Calculated properties

Formula; Symmetry; lab value; Functional; Mean atomic volume [A^3/atom]
RaSrCu₂O₄; P4/mmm; -; r2SCAN+U; 14.6
Sc₆Ru₅Ag; Immm; -; r2SCAN; 16.7
Sr₃MoO₆; Cmc2₁; -; r2SCAN; 18.2
ordered Mg₀.₅Hg₀.₅Se; I4̄2d; -; r2SCAN+rVV10; 27.4
Rb₃Se₂S; P6̄2m; -; r2SCAN; 37.8
CdSbS₂Br; C2/m; volume 24.56 Å³/atom (293 K, diffraction); r2SCAN+rVV10; 24.5
ZnInGaTeS₃; P2/m; -; r2SCAN+rVV10; 24.0
Co₁₃Pt₃; P6̄m2; -; r2SCAN+rVV10; 11.6
HfTa3Ga2; Fmm2; -; r2SCAN; 17.3
CaGeO3; Pbca; CaGeO3 (Pnma): volume 10.32 Å³/atom (diffraction); r2SCAN; 13.7
CaYAl4; F-43m; -; r2SCAN; 20.5
LiP₅; Pna2₁; volume 18.74 Å³/atom (diffraction); HSE06+D3; 17.6